Task: estimate the r2SCAN result for ZnTe (P63/mmc).
Answer: electronic density of states near the Fermi level (within about 0.2 eV) 0.267 states/eV per atom, Fermi velocity averaged over the Fermi surface 4.965 10⁵ m/s and energy relative to the P63mc (form 1) phase 354.7 meV atom⁻¹

Q: What does SevenNet-l3i5 (machine-learned potential) give for tetragonal AgO2Sr (P4/mmm, #123) (remark: without LO-TO splitting)?
A: The maximum zone-center phonon frequency (no LO-TO splitting) is 529 cm^-1.

Q: What does rev-vdW-DF2 give for frohbergite (FeTe2)?
A: The cell volume per atom is 21.1 Å³ per atom.
As measured, FeTe2 (Pnnm) has a volume of 21.44 Å³/atom (diffraction).

Q: What does PBEsol give for tetragonal CdPb4SSe4 (I4/m, #87)?
A: The hole conductivity effective mass (directional harmonic mean) is 0.239 m₀.

Task: estimate the rVV10 result for triclinic C12H16Cl4N2O6Pt (P-1, #2) (under 2 GPa).
Answer: electron effective mass 1.79 m₀

Task: estimate the PET-OMAD-S (machine-learned potential) result for monoclinic Br6I3LiRb2 (C2/m, #12).
Answer: cell volume per atom 37.5 Å³ per atom

Q: What does r2SCAN give for hexagonal Mn2P (P63/mmc, #194)?
A: The cell volume per atom is 11.2 Å³ per atom.
Measurements on Mn2P (P-62m) find a volume of 12.26 Å³/atom (diffraction).

Task: estimate the PBEsol result for tetragonal AuCs5O2Te (P4/mmm, #123) (under uniaxial strain of -1.5% in the [001] direction) (remark: doubtful).
Answer: electron effective mass 0.56 m₀

Q: What does PET-OMat-S (machine-learned potential) give for cubic Fe2Ta (Fd-3m, #227) (remark: without LO-TO splitting)?
A: The maximum zone-center phonon frequency (no LO-TO splitting) is 363 cm^-1.

Q: What does r2SCAN give for monoclinic AgCuIn6Ni4 (P2/m, #10) (under uniaxial strain of +2.4% in the [100] direction)?
A: The cell volume per atom is 18.3 Å³ per atom.

Q: What does r2SCAN give for monoclinic FeGaRu (P21/m, #11) (remark: doubtful: it includes the strain energy of another functional's geometry)?
A: The energy relative to the ordered Amm2 structure is -79.22 meV atom⁻¹.

Q: What does PBEsol give for tetragonal Ge4Ni2TaZr (P4mm, #99) (applied [001]–[100] shear of +3.6%)?
A: The electronic density of states near the Fermi level (within about 0.2 eV) is 0.751 states/eV per atom, the E(ε) − E(0) is 6.717 meV atom⁻¹ and the σ_shear is 3.946 GPa.

Task: estimate the GW (G0W0@r2SCAN) result for trigonal MgO6V2 (P-31m, #162).
Answer: computed minimum direct band gap 2.877 eV

Task: estimate the vdW-DF-cx result for γ-FeSi2 (+1.5% equibiaxial strain in (111)).
Answer: cell volume per atom 13.1 Å³ per atom
As measured, unstrained FeSi2 (P4/mmm) has a volume of 12.88 Å³/atom (diffraction).

Task: estimate the r2SCAN+D3(BJ) result for C6H5PO3 (P21/m) (at 1 GPa) (remark: doubtful).
Answer: electron effective mass 2.19 m₀

Task: estimate the HSE12 result for rhombohedral Co3CuNb2 (R-3m, #166).
Answer: electronic density of states near the Fermi level (within about 0.2 eV) 0.380 states/eV per atom, G_VRH 117.5 GPa, VRH-averaged elastic modulus E 298.1 GPa, c11 365.2 GPa, c12 110.6 GPa and c13 140.7 GPa

Q: What does PBEsol give for tetragonal CoMn4Ni4Pt (P4/m, #83) (remark: not the ground state)?
A: The cell volume per atom is 11.6 Å³ per atom.

Task: estimate the rev-vdW-DF2 result for WTi3Se8 (P-6m2).
Answer: formation energy per atom -0.89 eV atom⁻¹

Task: estimate the vdW-DF-C09 result for tetragonal CuGe2LaZn (I-4m2, #119).
Answer: cell volume per atom 18.5 Å³ per atom

Q: What does SG4 give for In2Al4P3Sb3 (P3m1)?
A: The formation energy per atom is -0.13 eV atom⁻¹.

Task: estimate the SevenNet-l3i5 (machine-learned potential) result for rhombohedral Ag3Pt2Ti3 (R-3m, #166).
Answer: cell volume per atom 16.7 Å³ per atom

Task: estimate the r2SCAN result for triclinic Au8BiIn2 (P-1, #2) (-1.6% equibiaxial strain in (100)).
Answer: longest Au bond length in the first coordination shell 3.402 Å

Q: What does r2SCAN+rVV10 give for triclinic Br3NaSn (P1, #1) (Cm configuration, 14% heteroatomic pairs) (remark: doubtful: it includes the strain energy of another functional's geometry)?
A: The energy relative to the ordered Cmc21 structure is -2.501 meV atom⁻¹.

Task: estimate the PBEsol result for trigonal AlB5N6 (P3m1, #156) (-1.2% equibiaxial strain in (10-10)).
Answer: E(ε) − E(0) 5.927 meV atom⁻¹ and average in-plane stress (tensile positive) -11.10 GPa